Computed values

Crystal, Space group, Case, Method, Remark, Result, experiment
MgZn₂Te₃, Imm2, "+3% biaxial strain in the (001) plane, other dimensions held", PBEsol, -, calculated band gap Eg 1.23 eV, -
ScMnCo, Imma, +1.12% shear strain between [010] and [001], PBEsol, not the ground state, electronic density of states near the Fermi level (within about 0.2 eV) 0.935 states/eV per atom; spin polarization around the Fermi energy 7.24 %; maximum spin magnetic moment on a single atom 0.868 μB; strain energy Es 0.464 meV per atom; shearing stress (τ) 1.007 GPa, -
LiI, Fm3̄m, at 3 GPa, PBE, -, one-third of the trace of the high-frequency dielectric tensor 4.464; long-wavelength index of refraction (isotropic average) 2.113; signed birefringence (nε − nω) 0.000, "LiI (Fm-3m) at ambient pressure: electronic permittivity 3.8 (tabulated), refractive index 1.955 (at 589 nm, 298 K)"
Mg3Al2O6, R3m, -, PBEsol, -, elastic stiffness c13 96.62 GPa; elastic stiffness c33 283.4 GPa; elastic stiffness c44 52.26 GPa; Poisson's ratio (Voigt–Reuss–Hill average) 0.347; longitudinal wave speed cL in a polycrystal 8.566 km s⁻¹; polycrystalline shear wave velocity 4.149 km s⁻¹, -
HfSiO4, I41md, at 15 GPa, HSE06@PBE, -, calculated band gap Eg 5.41 eV, HfSiO4 (amorphous) at ambient pressure: band gap 6.0 eV
Ta6Ni16Si7, Fm-3m, -, PBE, -, magnetic moment per atom 0.00 μB/atom, -
NiO8Cl2, -, "sheet, -0.5% biaxial strain in its plane", PBEsol+U, -, CBM depth below vacuum 4.69 eV, -
SnMoO₄F₂, Pmmm, at 2 GPa, PBE, -, a 3.829 Å; b lattice parameter 4.114 Å; c-axis lattice parameter 7.807 Å; calculated density 4.275 g/cm³; average distance from each atom to its closest neighbor 1.911 Å, -
Pb₂ZrSnO₆, R3m, at 7.5 GPa, HSE06@PBE, -, calculated band gap Eg 4.03 eV, -
AgCrZrS4, P2/m, on the lattice of AgCrZrSe4, r2SCAN, -, magnetic moment per atom 0.43 μB/atom, -
Al₄NP₂As, R3m, -, GFN1-xTB (tight binding), -, elastic stiffness c44 26.08 GPa, -
Mo₂SSe₃, -, two-dimensional crystal, LDA (VWN), -, hole effective mass (harmonic mean over directions) 0.623 m₀, -
ZrSi2O6, C222, +2.4% biaxial strain in the (001) plane, PBEsol, doubtful, hole effective mass (harmonic mean over directions) 1.976 m₀, -
NaSbSeTe, -, "two-dimensional crystal, +2.4% uniaxial strain along a shortest lattice vector", r2SCAN+D3(BJ), -, IP 4.87 eV, -
ZnSn₃O₄, P4mm, -, HSE06, -, calculated band gap Eg 0.99 eV, -
BiLuAl₂O₆, I4̄2m, at 4 GPa, PBE, -, calculated band gap Eg 2.79 eV, -